First-principles data

La3In8Pb in Pmmm, Cd substituting for In (site 3 of 5), 12.5% Cd; PBE+D3 (remark: doubtful); density of states within about 0.4 eV of the Fermi level: 0.448 states/eV per atom
monoclinic ordered In0.2Ga0.4Al0.4N in Cm, V_{N}× (next to 3 Ga and 1 In), 30-atom cell, from the pure elements; DFT-PBEsol (remark: doubtful: it relaxed to a cell whose proportions differ from the given one's by over 8%); formation energy: 3.20 eV
Hf4ZrTi2IrSi8 in Pm; optB88-vdW (remark: doubtful: it includes the strain energy of another functional's geometry); energy of mixing from Hf4Ti3IrSi8 and Hf4Zr3IrSi8 in the Pm structure: 0.576 meV/atom
monoclinic Zr2HfPbSi2O12 in C2; DFT-PBE (remark: doubtful: the cell and its end members may not have kept one structure); energy of mixing from ZrHfSiO6 and ZrPbSiO6 in the P2 structure: 0.522 meV/atom
KY2CuS4 in Cmcm, As substituting for S (next to 4 Y), 1 in 16; DFT-PBEsol (remark: doubtful: the moment doesn't fit the electron count, so bands are partly filled on this k-mesh); net spin moment of the cell: 0.753 μB; largest spin moment on one atom: 0.223 μB
monoclinic ordered Ge0.5Sn2Si0.5N4 in Pm; PET-OMat-S (machine-learned potential); formation energy: 0.02 eV/atom
fcc Co; DFT-PBEsol; density of states within about 0.4 eV of the Fermi level: 1.134 states/eV per atom; spin polarisation near the Fermi level: -62.37 %; largest spin moment on one atom: 1.631 μB [observed: Co (cubic close-packed (fcc), nanocrystalline, Fm-3m): ordered moment = 1.8 μB (film, 21.6 nm, for Co, 300 K, SQUID magnetometry)]
CuPt-type In0.5Ga0.5As(11-20) surface, 6.2 Å film; DFT-PBE; computed band gap: 0.35 eV [observed: In0.5Ga0.5As (alloy): band gap = 0.8 eV (polycrystal, 100 K, direct, n = 5e16 to 2.5e18 cm-3, photoconductivity)]
NiPdAl4O8 in F-43m; DFT-PBEsol (remark: doubtful); density of states within about 0.4 eV of the Fermi level: 0.429 states/eV per atom; largest spin moment on one atom: 1.446 μB; energy of mixing from NiAl2O4 and PdAl2O4 in the Fd-3m structure: 12.57 meV/atom
hexagonal Ti2AlN(11-20) surface in P6_3/mmc, 6.0 Å film; DFT-PBE; surface energy: 2.19 J/m2
cubic ZnPb in Pm-3m, Cd_{Zn}, 1 in 16; DFT-r2SCAN; lattice constant a: 3.623 Å; mean distance from the doped site to its 8 nearest neighbours: 3.237 Å; change in volume per atom: 1.040 %
tetragonal CoNiAl2 in P4/mmm, Zn_{Co}, 1 in 8; DFT-PBE; density of states within about 0.4 eV of the Fermi level: 0.480 states/eV per atom; spin polarisation near the Fermi level: -0.09 %; net spin moment of the cell: 2.584 μB; largest spin moment on one atom: 0.501 μB